C8H4O8Pb2 (P-1): theory against experiment

Volume: experiment: 11.03 Å³/atom (293 K, diffraction) | calculated: r²SCAN+rVV10 10.77 Å³/atom